crystal; symmetry; case; theory; remark; result; experiment
VCdCaO3Te; P21; -; r2SCAN; -; heat of formation -2.17 eV/atom; -
ScB3S6; P21/c; -; r2SCAN+rVV10; -; "D_calc 2.22 g/cm^3; energy relative to competing phases 49 meV per atom; atomization energy per atom 5.02 eV/atom"; -
BiCu(CO3)2; P21/c; -; r2SCAN+rVV10; -; heat of formation -1.27 eV/atom; -
VTiNd2O6; C2/m; -; HSE06; 4f levels left out; calculated smallest direct band-gap energy Eg,dir 1.61 eV; -
Cu2PdGeO5; P21; -; r2SCAN; -; heat of formation -1.07 eV/atom; -
SnGaBi2Te6; C2/m; -; r2SCAN+rVV10; -; heat of formation -0.25 eV/atom; -
SmCoSi2; Cmcm; (100) surface, no spin; r2SCAN; -; E_surf 1.74 J/m²; -
Y4ZrSi; C2/m; -; r2SCAN; -; "maximum on-site magnetic moment 0.47 μ_B; saturation magnetic polarisation Js 0.00 T; magnitude of the spin polarization at the Fermi level 1 %"; -
V12Cu3Ga4AlN4; P1; (1-11) surface; r2SCAN; -; E_surf 2.43 J/m²; -
Ru3Fe3La2CaSi6; I-4m2; -; r2SCAN; -; volume per atom 17.1 Å^3/atom; -
FeCaN2; I-42d; -; HSE06; -; calculated smallest direct band-gap energy Eg,dir 0.79 eV; -
SnPdCa2O6; P21/m; -; r2SCAN; -; net spin moment 0.00 μB/atom; -
W7Mg3N12; P-31m; -; r2SCAN; -; "G 212 GPa; E 508 GPa"; -
SnZnAu3Fe3Mo; P4mm; -; r2SCAN; -; volume per atom 15.9 Å^3/atom; -
CuZn2O3; Pm; -; r2SCAN; -; "D_calc 5.88 g/cm^3; energy relative to competing phases 60 meV per atom; atomization energy per atom 3.85 eV/atom"; -
Bi36Rh11Fe; P-3; -; r2SCAN+rVV10; -; calculated E_gap 0.00 eV; -
Cu2Ni2O5; P2/c; -; r2SCAN+U; -; net spin moment 0.00 μB/atom; -
Cr2Sc2Ba3P2O5; I4/mmm; -; r2SCAN; -; "maximum on-site magnetic moment 2.92 μ_B; saturation magnetic polarisation Js 0.00 T; magnitude of the spin polarization at the Fermi level 0.00 %; energetic preference for ferromagnetism over the lowest-lying alternative ordering -114 meV per magnetic atom"; -
B8 iron monoxide; -; -; r2SCAN+rVV10; -; volume per atom 9.2 Å^3/atom; FeO (R-3m): volume 10.05 Å³/atom (10 K, diffraction)
trizirconium tetranitride (Zr3N4); C2/m; spin-restricted; r2SCAN; -; "D_calc 5.75 g/cm^3; atomization energy per atom 6.97 eV/atom"; Zr3N4 (phase not stated): density 5.9 g/cm³
Na3CoO(CO3)2; P-1; -; HSE06; -; calculated E_gap 3.44 eV; -
RbLiN2O6; I-42d; -; HSE06; -; calculated E_gap 5.41 eV; -
IrRhMn2; Cmmm; -; r2SCAN; -; heat of formation -0.44 eV/atom; -
TiAl2S4; C2; -; r2SCAN+rVV10; -; heat of formation -1.33 eV/atom; -
HfEuF7; P21; -; r2SCAN; -; calculated E_gap 0.91 eV; -
Ti2GaSiN5; C2221; -; r2SCAN; -; volume per atom 10.3 Å^3/atom; -
W2LaCaO7; C2/c; -; r2SCAN+U; -; net spin moment 0.27 μB/atom; -
Be4CuO5; Ama2; -; r2SCAN+U; -; heat of formation -2.57 eV/atom; -
NiLi2N; P-3m1; (21-30) surface; r2SCAN; -; E_vac − EF 2.70 eV; -
Zr2Rb3Cl9; P63/mmc; -; HSEsol; -; heat of formation -2.08 eV/atom; -
Sn2GeAs4; C2/m; -; r2SCAN+rVV10; -; net spin moment 0.00 μB/atom; -
MoFe2O6; Cm; -; r2SCAN+U; -; volume per atom 13.7 Å^3/atom; -